DFT results

α-alane (aluminum trihydride), biaxial ε_∥ = -0.75%, (0001) plane by DFT-PBEsol => compression modulus 40 GPa; vs experiment: AlH3 (R-3c): bulk modulus = 45.3 GPa (powder, synchrotron X-ray diffraction in a diamond anvil cell to about 50 GPa)